First-principles data

With rVV10, we obtain for gray arsenic (R3̄m) a bulk elastic modulus of 42 GPa. In experiments on it, the bulk modulus is 63.1 GPa (298 K). With RPBE, we obtain for willemite-type zinc germanate an atomic volume of 14.3 Å³ per atom. As measured, Zn2GeO4 (R-3) has a volume of 13.41 Å³/atom (diffraction).